Computed values

LaMn2In2B [P4/mmm]; PET-OMat-S (machine-learned potential); heat of formation: -0.16 eV per atom
Hf2Mo3N4 [P-3m1]; WC; density of states within about 0.2 eV of the Fermi energy: 0.451 states/eV per atom
CrFe2Ni9 [P4/mmm]; optB88-vdW; magnetization M: 1.01 μB per atom
hexagonal LiIO3, uniaxial strain ∥ [0001]: -1%; PBEsol; total energy per atom referenced to zero strain: 0.366 meV per atom; σ_uniaxial (tensile > 0): -0.570 GPa
inverse perovskite Sc3InN, under 4.5 GPa pressure; r2SCAN-L; volume: 17.0 A^3/atom; vs expt.: Sc3InN (Pm-3m) at ambient pressure: volume = 17.60 Å³/atom (diffraction)
Rb2InBiI6 [R3]; PBEsol (remark: without LO-TO splitting); highest optical phonon frequency at Γ: 108 cm^-1
Co5Cu [P2/m], biaxially strained by -1.5% in the (010) plane; TPSS; magnetization M: 1.35 μB per atom
Ag2AlInO4 [P2/m]; SCAN; electron band mass: 0.40 m_e
Hf4TiVN4 [Cm]; PBEsol; calculated E_g: 0.00 eV
MgHg2S3 [Cc]; PBEsol (remark: doubtful: it relaxed to a cell whose proportions differ from the given one's by over 8%); one-third of the trace of the high-frequency dielectric tensor: 7.719; static refractive index n(0) averaged over directions: 2.778
ScPt5Sb [P4/mmm], +1.2% uniaxial strain along [100]; r2SCAN; c-axis lattice parameter: 7.450 Å; ρ: 15.61 g/cc; average nearest-neighbor distance: 2.717 Å; shortest Sc nearest-neighbour distance: 2.799 Å; first-shell Sc bond distance (max.): 2.855 Å; average strain perpendicular to the loading direction: -0.420 %
Ba2Ag2ZnO2Se2 [I4/mmm]; SevenNet-0+D3(BJ) (machine-learned potential); bulk elastic modulus: 64 GPa
SnZrO3 [Amm2]; AM05; harmonic average of the effective mass of holes over crystal directions: 0.557 m_e
HfZrVS6 [Cm], opposite spins on successive (010) layers; HSE06+D3(BJ); magnetization M: 0.00 μB per atom
SiO2 [P2_12_12_1], +2% biaxial strain parallel to (010), zero out-of-plane strain; PBEsol; electron band mass: 0.55 m_e; vs expt.: SiO2 (amorphous): electron mass = 0.5 m_e (film, tunnelling effective mass, thermally grown thin oxide, Fowler-Nordheim tunnelling)
WP [I41md]; MS1; heat of formation: -0.24 eV per atom
GaBr2I [C2/m], using the ScBr2I cell parameters; r2SCAN+D3(BJ); harmonic average of the effective mass of holes over crystal directions: 1.119 m_e; Voigt–Reuss–Hill shear modulus: 7.24 GPa; VRH Young's modulus: 17.69 GPa; Poisson's ratio (Voigt–Reuss–Hill average): 0.223
L12 Pd3Sn [Pm-3m]; r2SCAN; Voigt–Reuss–Hill shear modulus: 62.21 GPa; VRH Young's modulus: 166.2 GPa; single-crystal elastic constant C11: 231.7 GPa; single-crystal elastic constant C12: 136.5 GPa; single-crystal elastic constant C44: 74.43 GPa; Poisson's ratio (Voigt–Reuss–Hill average): 0.335
BaSc2FeO6 [R-3]; r2SCAN; volume: 13.3 A^3/atom
C6H6INO [P2_1], under 1 GPa pressure; r2SCAN+rVV10+SOC; harmonic average of the effective mass of holes over crystal directions: 1.548 m_e
α-CO [P2_13], uniaxial strain ∥ [001]: -2.4%; LDA (remark: doubtful: the cells may differ in a second way, such as a distortion that only some of them made, so their differences needn't come from the stated change); calculated E_g: 5.66 eV
Pd3InSn3Bi [Pmm2], at 4.5 GPa; PBEsol; calculated E_g: 0.00 eV
ZrCo6P4 [P-6m2], biaxially strained by -1.2% in the (10-10) plane; PBEsol+DMFT; maximum long-time d-shell magnetic moment in the paramagnetic phase: 0.180 μB; largest instantaneous d-shell moment m_inst: 1.372 μB; quasiparticle mass enhancement 1/Z: 1.364
C6H8N3O5Re [P-1]; r2SCAN+rVV10 (remark: doubtful: it includes the strain energy of another functional's geometry); heat of formation: -0.60 eV per atom